SevenNet-0 (machine-learned potential) gives calcium tin lead oxide (Ca6SnPbO2) (Fm-3m, No. 225) a volume of 23.0 Å³/atom.
rev-vdW-DF2 predicts that MoReS4 (P-6m2) has a density of states within about 0.2 eV of the Fermi level of 0.566 states/eV per atom, a spin polarisation near the Fermi level of 11.66 % and a largest spin moment on one atom of 0.327 μB.
PBE gives gallium aluminum nitride (Ga2AlN3) (P63mc, No. 186) a lattice constant a of 3.188 Å, a lattice constant c of 15.53 Å, a density of 5.066 g/cm³ and a mean distance to the nearest neighbour of 1.935 Å.
PBEsol predicts that L12 PdAu3 (Pm-3m, No. 221) has a bulk modulus of 183 GPa.
PET-MAD-S 1.6 (machine-learned potential) gives Ni2 Si1 Te1 Y2 (R3m, No. 160) ((0001) in-plane biaxial strain of -2%) an energy relative to the unstrained cell of 6.943 meV/atom and a mean in-plane stress, positive in tension of -2.733 GPa.
PET-MAD-S 1.6 (machine-learned potential) predicts that the Nb-Mo compound NbMo (Pm-3m, No. 221) has a volume of 16.9 Å³/atom.
GLLB-SC gives Na2Li2OSe (R3m) (at 12 GPa) a computed smallest direct gap of 4.750 eV.
r2SCAN+rVV10 predicts that nickel gallium oxide (I4/mmm, No. 139) has a density of states within about 0.2 eV of the Fermi level of 0.130 states/eV per atom, a spin polarisation near the Fermi level of 63.28 % and a largest spin moment on one atom of 1.408 μB.
r2SCAN predicts that the Na-Mg-Nd-Hg compound NaMgNdHg (F-43m, No. 216) (uniaxially strained by +2% along [001]) (remark: not the ground state) has a volume of 27.8 Å³/atom.
PBE0@PBE predicts that Hf1 O6 Si2 (C222, No. 21) has a computed band gap of 7.37 eV.
As measured, Ag3Sb (Pmm2) at ambient pressure has a volume of 18.69 Å³/atom (diffraction). PW91 predicts that silver antimonide (Ag3Sb) (Pm-3m, No. 221) (P = 10 GPa) has a volume of 18.2 Å³/atom.
HSEsol predicts that ordered Sn0.5Ge0.5O2 (P-421m, No. 113) has a computed smallest direct gap of 2.721 eV.